trigonal Pt3SnZrSe10 (space group #156) (-0.8% biaxial strain in the (0001) plane) was studied in GFN1-xTB (tight binding) (remark: doubtful: it relaxed to a cell whose proportions differ from the given one's by over 8%), where its calculated band-gap energy equals 0.00 eV.
Within HSE06, NaYAg2Cl6 (space group R3) (at 6 GPa) is found to have a calculated E_g^dir of 4.607 eV.
Within HSE06+D3(BJ), triclinic C12H12Cl4N2Ni (space group #2) (on the lattice of C12H12Cl4N2Pd) is found to have an electron effective mass m* of 1.13 m_0.
Within r2SCAN+rVV10, orthorhombic Rh5CrV2 (space group #38) (Amm2 order with 100% unlike pairs) (remark: not the ground state) is found to have a near-Fermi-level density of states (DOS, window half-width ≈ 0.4 eV) of 0.754 states/eV per atom, a spin polarization P close to the Fermi level of -5.72 % and a maximum spin magnetic moment on a single atom of 2.756 μB.
Experimentally, unstrained In0.75Ga0.25As (alloy, F-43m) has a band gap of 0.57 eV (12 K, band-to-band photoluminescence peak). famatinite-type In3GaAs4 (space group I-42m) (+3% uniaxial strain along [001]) was studied in LDA, where its calculated band-gap energy equals 0.00 eV.
Within HSE06, rhombohedral Pd3Sb2Sn3 (space group #166) is found to have a bulk modulus B_0 of 80 GPa.
Within M06, RbNa2Bi (space group Fm-3m) is found to have a calculated band-gap energy of 0.80 eV.
Within PBEsol, monoclinic Al3In3As4P2 (space group #8) (at 2 GPa) is found to have a volume per atom of 23.8 Å3/atom.
tetragonal AlCu2Mo (space group #123) was studied in PET-OMat-S (machine-learned potential), where its bulk modulus B_0 equals 164 GPa.
Within r2SCAN, monoclinic ordered NiGe0.5Si0.5 (space group #11) (-1% biaxial strain in the (001) plane) is found to have a lattice parameter a of 5.181 angstrom, a unit-cell edge length b of 3.332 angstrom, a cell parameter along the c axis of 5.780 angstrom, a density of 7.259 g/cm³, an average nearest-neighbor distance of 2.286 angstrom and a d_min(Si–first shell) of 2.256 angstrom.
Ca3MgW4O16 (space group C2) was studied in PBEsol (remark: doubtful), where its electron effective mass m* equals 3.27 m_0.
Within TM, CaOsPtSi2 (space group I-4m2) is found to have a formation energy per atom of -0.77 eV/atom.
orthorhombic In4P2BiSb (space group #25) (-1.5% uniaxial strain along [100], other dimensions held) was studied in r2SCAN, where its average nearest-neighbor distance equals 2.655 angstrom, its d_min(Bi–first shell) equals 2.842 angstrom and its longest Bi bond length in the first coordination shell equals 2.847 angstrom.
orthorhombic NiIr3Si2 (space group #69) was studied in r2SCAN, where its formation energy per atom equals -0.53 eV/atom.
monoclinic VPrOSe2 (space group #12) was studied in PET-OMat-S (machine-learned potential), where its volume per atom equals 19.4 Å3/atom.
trigonal ordered CsLaTe0.5Se1.5 (space group #156) (+1% biaxial strain in the (11-20) plane) was studied in PBE0, where its calculated band-gap energy equals 3.00 eV.